Na3Au3Sb2 (R-3m)
functional: r2SCAN+rVV10
shear modulus: 16 GPa
Young's modulus: 42 GPa

CaPbF6 (calcium hexafluoroplumbate) (Fm-3m, cubic)
functional: r2SCAN meta-GGA
shear modulus: 22 GPa
Young's modulus: 59 GPa

K2S3O6 (potassium trithionate) (Pnma, orthorhombic)
functional: r2SCAN meta-GGA
shear modulus: 9 GPa
Young's modulus: 22 GPa

TeSe5 (C2)
functional: r2SCAN+rVV10
shear modulus: 12 GPa
Young's modulus: 31 GPa

Zr3Sr4O10 (I4/mmm, tetragonal)
functional: r2SCAN meta-GGA
shear modulus: 84 GPa
Young's modulus: 211 GPa

K4SrC3N6 (Im-3m, cubic)
functional: r2SCAN+rVV10
shear modulus: 27 GPa
Young's modulus: 70 GPa

GeTe (Pnma)
functional: r2SCAN+rVV10
shear modulus: 14 GPa
Young's modulus: 36 GPa
experiment: GeTe (R3m): shear modulus 23.4 GPa (ultrasonic pulse-echo time of flight), Young's modulus 50.9 GPa (resonant ultrasound spectroscopy at room temperature)

NaIO3 (Pnma)
functional: r2SCAN meta-GGA
shear modulus: 21 GPa
Young's modulus: 52 GPa